Computed values

monocalcium aluminate [P2_1/m], under biaxial strain of +0.8% in the (001) plane; rigid-ion Morse (force field); V/N: 10.4 Å³/atom [expt.: unstrained CaAl2O4 (P21/c): volume = 12.76 Å³/atom (diffraction)]
La2Ge2S3OCl2 [Pm]; PBEsol; V/N: 28.2 Å³/atom
Ag5Li intermetallic [Pmmm]; HSE06; V/N: 17.3 Å³/atom
lithium aluminum niobium oxide (LiAl2NbO6) [R3]; r2SCAN; V/N: 9.5 Å³/atom
ordered InP0.25Sb0.75 [P3m1]; r²SCAN+SOC; V/N: 32.7 Å³/atom
Ga7AlN5As3 [P3m1], under biaxial strain of -4.5% in the (0001) plane; HSE06; V/N: 14.0 Å³/atom
lanthanum vanadate [I4_1/a], pressure: 1.5 GPa; SCAN+rVV10; V/N: 13.2 Å³/atom [expt.: LaVO4 (P21/c) at ambient pressure: volume = 13.91 Å³/atom (diffraction)]
niobium vanadium silicide (NbV2Si6) [C222]; PET-MAD-S 1.6 (machine-learned potential); V/N: 13.1 Å³/atom
GaB2As2Sb [Imm2]; PBEsol; V/N: 17.5 Å³/atom
lithium barium sulfide (Li2BaS2) [P-3m1]; r2SCAN; V/N: 22.7 Å³/atom
BaPtZn2Ga intermetallic [I4mm]; PET-OMat-S (machine-learned potential); V/N: 22.2 Å³/atom
barium strontium manganese oxide (Ba2SrMn2O8) [R-3m]; MS0; V/N: 15.3 Å³/atom
Mg3Hg3Se5Te [P3m1]; PBEsol; V/N: 28.4 Å³/atom
RuIrCuAl3 intermetallic [P2/m]; SevenNet-0 (machine-learned potential); V/N: 16.5 Å³/atom
Mg3Au2In intermetallic [P4/mmm]; r2SCAN; V/N: 19.2 Å³/atom
cesium barium calcium selenide (Cs2BaCa2Se4) [C2/m]; r2SCAN; V/N: 39.5 Å³/atom
ordered Cd0.5Hg0.5S [P-4m2], pressure: 8 GPa; r2SCAN; V/N: 23.1 Å³/atom
CdI2-type hafnium disulfide, pressure: 1.5 GPa; LDA; V/N: 20.0 Å³/atom
Pb4SnS4Se [R-3m]; r2SCAN; V/N: 26.8 Å³/atom
AgCuGa2 intermetallic [I-4m2]; r2SCAN; V/N: 15.3 Å³/atom
Hf3Ti2SSe9 [P3m1]; vdW-DF2; V/N: 26.5 Å³/atom
In2PbBr2I2 [C2/m]; HSE06; V/N: 40.2 Å³/atom
Cs4AuBr2Cl [P2/m]; r2SCAN; V/N: 47.2 Å³/atom
NbAu5 intermetallic [P2/m]; HSE06; V/N: 17.6 Å³/atom